Within r2SCAN, the (010) facet of AlInSc2YN5 in Imm2, No. 44 (9.2 Å film) is found to have a VBM depth below vacuum of 3.92 eV. Within MS2, a neutral germanium-site vacancy (next to 1 Ge and 3 Si) in SiGe in P3m1, No. 156 (32-atom cell) is found to have a calculated occupied-unoccupied gap of 0.000 eV. Cobalt at the chromium position in cadmium chromium sulfide thiospinel (25% Co) was studied in PBEsol, where its M_tot per cell equals 9 μB and its maximum atom-resolved spin moment equals 2.626 μB. Within PBEsol, the (100) facet of SnHfSr2O6 in I4/m, No. 87 (5.7 Å film) is found to have a VBM depth below vacuum of 5.44 eV. Within LDA, SnHfTe2S2 in P2/m, No. 10 is found to have a near-Fermi-level density of states (DOS, window half-width ≈ 0.4 eV) of 0.305 states/eV per atom. Within PBE+D3(BJ), VWS3Se in P3m1, No. 156 is found to have an a-axis lattice constant of 3.176 Å and a length of lattice vector c of 12.10 Å. Within PBE+D3(BJ), a two-dimensional (2D) nanosheet of 4H-gallium selenide (3 layers) is found to have a VBM depth below vacuum of 5.32 eV. Experimentally, GaSe (P-6m2) has an ionisation energy of 5.4 eV (ultraviolet photoemission in ultrahigh vacuum). Within PBE, tungsten at the niobium position in NbTa3C4 in Pm-3m, No. 221 (1 in 4) is found to have an a-axis lattice constant of 4.469 Å, an average of the 6 shortest interatomic distances from the doping site of 2.216 Å and a volume change per atom of -0.485 %. The (11-20) surface of CaCd2As2 in P-3m1 (4.5 Å film) was studied in HSE06@PBE, where its calculated lowest direct bandgap equals 1.581 eV. The (10-11) surface of hcp Rh in P63/mmc (12.3 Å film) was studied in PBEsol, where its near-Fermi-level density of states (DOS, window half-width ≈ 0.2 eV) equals 1.675 states/eV per atom. Within rev-vdW-DF2, the (010) facet of CGeSi4 in Imm2, No. 44 (7.2 Å film) is found to have a near-Fermi-level density of states (DOS, window half-width ≈ 0.2 eV) of 0.221 states/eV per atom. Within PBE+D3(BJ), a neutral Mg vacancy (site 1 of 2) in Mg2GeSiN4 in P21 (32-atom cell) is found to have a M_tot per cell of 2 μB and a maximum atom-resolved spin moment of 0.435 μB. ScBiSTe2 in R3m, No. 160 was studied in HSE06, where its calculated lowest direct bandgap equals 0.937 eV. Within r2SCAN, the neutral hydrogen interstitial in SnHfSi2O8 in I-4m2, No. 119 (36-atom cell) is found to have a calculated width of the largest electronic gap close to E_F of 3.136 eV and a calculated occupied-unoccupied gap of 0.000 eV. The neutral hydrogen interstitial in alpha-tellurium dioxide (24-atom cell, O-rich) was studied in PBE, where its defect formation energy equals 1.11 eV. Within r²SCAN+D3(BJ), a two-dimensional (2D) nanosheet of Sn2S3Se in C2/m, No. 12 (1 layer) (remark: doubtful) is found to have a conduction band minimum below the vacuum level of 5.29 eV. The (001) facet of C49 titanium disilicide (8.9 Å film) was studied in PBE, where its γ_surf equals 1.58 J m⁻². Within PBEsol, a neutral arsenic-on-silicon antisite in Cs2SiAs2 in Ibam, No. 72 (30-atom cell) is found to have a M_tot per cell of 0.998 μB and a maximum atom-resolved spin moment of 0.064 μB. The (110) facet of rutile-type silica (11.9 Å film) was studied in rigid-ion Morse (force field), where its γ_surf equals 1.82 J m⁻². Experimentally, SiO2 (amorphous) has a mean surface energy of 0.259 J/m² (296 K, heat of solution). Within PBE, neutral interstitial nitrogen in rock-salt titanium nitride (32-atom cell) is found to have a largest displacement of a host atom of 0.648 Å. The (110) facet of body-centered tetragonal zinc oxide (13.7 Å film) was studied in PBEsol, where its conduction band minimum below the vacuum level equals 4.99 eV. Experiment gives ZnO (P63mc) an electron affinity of 4.2 eV. Within PBEsol, the (100) facet of PtCoGeSi in P2_1, No. 4 (14.4 Å film) is found to have a work function Φ of 4.74 eV. Within PET-OMat-S+D3(BJ) (machine-learned potential), a two-dimensional (2D) nanosheet of W2Se3S in Cm, No. 8 (1 layer) is found to have a cleavage energy E_cl of 0.53 J m⁻². Within r2SCAN, the (11-20) facet of theta-tantalum nitride in P-6m2, No. 187 (5.9 Å film) is found to have a calculated VBM–CBM gap of 0.00 eV. As measured, bulk TaN (ε, hexagonal B35) has a band gap of 0 eV (a metal, no gap). The (0001) facet of hcp cobalt (18.1 Å film) was studied in LDA, where its calculated VBM–CBM gap equals 0.00 eV. In experiments on bulk Co (P63/mmc), the band gap is 0 eV (a metal, no gap). CuPtHf2 in P4/mmm, No. 123 was studied in r2SCAN, where its mean atomic volume equals 17.4 Å3/atom. Within PBE, the neutral hydrogen interstitial in Ti5Ge3 in P6_3/mcm, No. 193 (32-atom cell) is found to have a largest displacement of a host atom of 0.010 Å. Within LDA, fcc nickel is found to have a near-Fermi-level density of states (DOS, window half-width ≈ 0.4 eV) of 1.550 states/eV per atom, a degree of spin polarisation around E_F of -58.62 % and a maximum atom-resolved spin moment of 0.610 μB. When it is measured, the ordered moment is 0.62 μB (for Ni, neutron scattering). Hg substituting for Zn in Ba2ZnSb2 in C2/c (1 in 6) was studied in PBE (remark: doubtful: it includes the strain energy of another functional's geometry), where its substitution energy E_sub equals -0.08 eV. The (0001) facet of eta-Ni3Ti in P6_3/mmc, No. 194 (6.2 Å film) was studied in PBE, where its mean nearest-neighbour (NN) spacing equals 2.502 Å, its slab thickness between the outermost nuclei equals 4.096 Å and its minimum distance between any two atoms equals 2.492 Å. Within LDA, a thin film exposing the (0001) face of RhPt2 (about 14 Å thick ({111} on the underlying cubic axes)) is found to have a work function Φ of 5.99 eV. A two-dimensional (2D) nanosheet of In2SeS in P-3m1, No. 164 (2 layers) was studied in r²SCAN+D4, where its cleavage energy E_cl equals 0.21 J m⁻².